Simulation summary

compound  space group  theory  remark  volume [Å³ per atom]  measured
Ba3O9SnTi2  Pmm2  rigid-ion Morse (force field)  doubtful  13.2  -
bcc tantalum  -  DFT (PBEsol)  -  17.7  volume 18.06 Å³/atom (diffraction)
WReO6  P4/mmm  DFT (PBEsol)  -  13.6  -
brookite titanium dioxide  Pbca  rigid-ion Morse (force field)  -  10.8  volume 10.72 Å³/atom (diffraction)